{"compound": "δ-AuSn", "space_group": "P63/mmc", "system": "-1.2% biaxial strain in the (0001) plane", "method": "r2SCAN", "remark": "without LO-TO splitting", "highest optical phonon frequency at Γ [cm^-1]": 152}
{"compound": "delafossite PdCoO₂", "system": "under biaxial strain of +2.4% in the (0001) plane, other dimensions fixed", "method": "HSE06", "remark": "without LO-TO splitting", "highest optical phonon frequency at Γ [cm^-1]": 721, "measured": "unstrained PdCoO2 (delafossite, R-3m): highest zone-centre phonon 730 cm⁻¹ (single crystal)"}
{"compound": "SrMgSn", "space_group": "No. 62", "method": "r2SCAN", "remark": "without LO-TO splitting", "highest optical phonon frequency at Γ [cm^-1]": 231}
{"compound": "RuPt3", "space_group": "Cmmm", "method": "r2SCAN", "remark": "without LO-TO splitting", "highest optical phonon frequency at Γ [cm^-1]": 203}
{"compound": "Ti₅Ge", "space_group": "No. 65", "system": "in the unit cell of Ti₅Sn", "method": "PET-OMAD-S (machine-learned potential)", "remark": "doubtful: it relaxed to a cell whose proportions differ from the given one's by over 8%; without LO-TO splitting", "highest optical phonon frequency at Γ [cm^-1]": 235}
{"compound": "Rb₄H₄TeS₃", "space_group": "No. 8", "method": "PBEsol", "remark": "without LO-TO splitting", "highest optical phonon frequency at Γ [cm^-1]": 3957}
{"compound": "Mg₂CoZn₂Cu", "space_group": "No. 12", "method": "r2SCAN", "remark": "without LO-TO splitting", "highest optical phonon frequency at Γ [cm^-1]": 314}
{"compound": "CeFeGe3", "space_group": "I4mm", "method": "r2SCAN", "remark": "without LO-TO splitting", "highest optical phonon frequency at Γ [cm^-1]": 325}
{"compound": "Ag2ZnPbTe4", "space_group": "I-42m", "system": "at 3 GPa", "method": "MACE-MPA-0 (machine-learned potential)", "remark": "without LO-TO splitting", "highest optical phonon frequency at Γ [cm^-1]": 193}
{"compound": "Na2PdO3", "space_group": "C2/m", "method": "r2SCAN", "remark": "without LO-TO splitting", "highest optical phonon frequency at Γ [cm^-1]": 554}
{"compound": "TiRh₂Ge₂", "space_group": "No. 139", "system": "under biaxial strain of +3% in the (001) plane, other dimensions fixed", "method": "PET-OMat-S (machine-learned potential)", "remark": "without LO-TO splitting", "highest optical phonon frequency at Γ [cm^-1]": 283}
{"compound": "BiSeO", "space_group": "No. 139", "method": "PBEsol", "remark": "without LO-TO splitting", "highest optical phonon frequency at Γ [cm^-1]": 389}
{"compound": "Sn₃Pb₅O₁₂", "space_group": "No. 1", "system": "+1% (001) biaxial strain", "method": "PBEsol", "remark": "without LO-TO splitting", "highest optical phonon frequency at Γ [cm^-1]": 597}
{"compound": "Ga₂NAs", "space_group": "No. 115", "system": "[110]–[001] shear strain: +3%", "method": "PET-OMat-S (machine-learned potential)", "remark": "without LO-TO splitting", "highest optical phonon frequency at Γ [cm^-1]": 484}
{"compound": "CB₄Cl₆O", "space_group": "No. 160", "method": "LDA", "remark": "without LO-TO splitting", "highest optical phonon frequency at Γ [cm^-1]": 2171}
{"compound": "InAlGa₂Sb₄", "space_group": "No. 38", "method": "r2SCAN", "remark": "without LO-TO splitting", "highest optical phonon frequency at Γ [cm^-1]": 313}